[r²SCAN] Sr2NiFeO6 in Fm-3m: maximum local magnetic moment = 2.83 Bohr magnetons, saturation magnetization = 0.47 T, absolute value of the spin polarization at EF = 45 %, energy advantage of parallel spin alignment over the best alternative arrangement = 54 meV per magnetic atom [measured: SrFe0.5Ni0.5O3 (alloy, Pm-3m): saturation moment per atom = 0.36 μB (5 K, SQUID magnetometry)]
[r²SCAN] NaTiSe2 in R-3m: heat of formation = -1.4 eV/atom
[r²SCAN] LiCu2Ge in Fm-3m, metal: Li, role: anode: V_avg (vs. Li, lower cutoff 0.05 V) = 0.29 V, capacity for lithium uptake on discharge to 0.05 V = 486 mAh/g, volumetric change when discharged against lithium to a 0.05 V cut-off = 134 %
[r2SCAN+U] Sr2Mn2AsF5 in I4mm: maximum local magnetic moment = 3.99 Bohr magnetons, saturation magnetization = 0.00 T, energy advantage of parallel spin alignment over the best alternative arrangement = -94 meV per magnetic atom
[r²SCAN] KOH (caustic potash) in Cmc21: density = 2.29 g/cm³, energy above the convex hull of competing phases = -184 meV atom⁻¹, cohesive energy per atom = 3.45 eV/atom [measured: KOH (P21/m): cohesive energy = 980.82 kJ/mol, or 3.3885 eV per atom (enthalpy of atomisation at 298.15 K); KOH (α, P21/m): density = 2.12 g/cm³ (298 K)]
[r2SCAN+U] LuCr(BO3)2 in R-3: density = 5.77 g/cm³, energy above the convex hull of competing phases = 7 meV atom⁻¹
[r²SCAN] ThFe2Zn2 in I4/mmm: calculated band gap = 0.0 eV
[r2SCAN+U+rVV10] SrMnO3 (strontium manganese trioxide) in Pm-3m: calculated minimum direct band gap = 0.87 eV [measured: SrMnO3 (4H hexagonal perovskite, P63/mmc): band gap = 2.5 eV (film, UV-Vis transmission)]
[r2SCAN+rVV10] CsTaCl6 in C2/c: density = 3.88 g/cm³, cohesive energy per atom = 4.05 eV/atom
[HSE06] Lu2GeO in P4/nmm: density = 9.58 g/cm³
[r²SCAN] NaBiMn2O6 in R-3: density = 5.53 g/cm³, energy above the convex hull of competing phases = 40 meV atom⁻¹, cohesive energy per atom = 4.51 eV/atom
[r2SCAN+rVV10] Ca(OH)2·2H2O in Cm: volume = 8 Å³ per atom
[r2SCAN+U] SrSc2O4 (strontium scandate) in Cmcm: volume = 13 Å³ per atom
[LDA against the same structure] double perovskite tricalcium tungstate, compare: structure: relative energy ΔE_LDA with respect to the trial's reported lower-energy structure = 6 meV atom⁻¹
[r2SCAN+rVV10] CsFeZrTe3 in Cmcm: volume = 32 Å³ per atom
[r2SCAN+rVV10] TlMn2CrO6 in Cmcm: rigidity modulus = 33 GPa, Young's modulus = 87 GPa
[r²SCAN] MnFeN2 in I-42d: calculated band gap = 0.0 eV
[r²SCAN] Mn3Ni8Cu2Ga3 in P4/mmm: density = 8.63 g/cm³, cohesive energy per atom = 4.24 eV/atom, density of states at the Fermi level = 0.378 per eV per atom
[r²SCAN] NiPCl7 in P63: calculated band gap = 2.0 eV
[PBE] PbPd3O4 in Pm-3n: calculated band gap = 0.0 eV
[r²SCAN] LiTa2S4 in P-3m1: heat of formation = -1.4 eV/atom
[r2SCAN+U] CoAlO3 in R3c, no spin: heat of formation = -2.3 eV/atom
[PBE] TmNi2Si2 in I4/mmm: K0 = 142 GPa
[HSE06] SO3 (sulfur(VI) oxide) in Cc: calculated band gap = 7.2 eV
[r²SCAN] Na10Mn13P12 in Pmm2: volume = 19 Å³ per atom
[r2SCAN+U] Ba2FeNbO6 in Cmmm: maximum local magnetic moment = 3.92 Bohr magnetons, saturation magnetization = 0.00 T, energy advantage of parallel spin alignment over the best alternative arrangement = -167 meV per magnetic atom
[r²SCAN] CsRb3(CN2)2 in P-3m1: total magnetic moment per atom = 0.0 μB per atom
[r²SCAN] Cs2RbHgF5 in P4mm: heat of formation = -2.5 eV/atom
[PBE] rhombohedral bismuth iron oxide in R3c: density = 8.12 g/cm³, energy above the convex hull of competing phases = 22 meV atom⁻¹, cohesive energy per atom = 4.58 eV/atom [measured: density = 8.33 g/cm³ (rhombohedral R3c, powder, X-ray density, XRD Rietveld)]
[G0W0 from HSE06 (with r2SCAN's spin-orbit coupling added)] Na2Te2O7 in Imma, start: HSE06: smallest direct quasiparticle gap from G0W0 on top of HSE06, including SOC = 4.01 eV, excess of the smallest direct quasiparticle bandgap over the fundamental one in one-shot GW from HSE06, with spin–orbit interaction = 0.02 eV
[PBEsol] Li2MgSiO4 (lithium magnesium orthosilicate) in Pc: total magnetic moment per atom = 0.0 μB per atom
[r²SCAN] SrAg2(CN)4 in I4/mmm: density = 3.37 g/cm³, energy above the convex hull of competing phases = 353 meV atom⁻¹, cohesive energy per atom = 5.20 eV/atom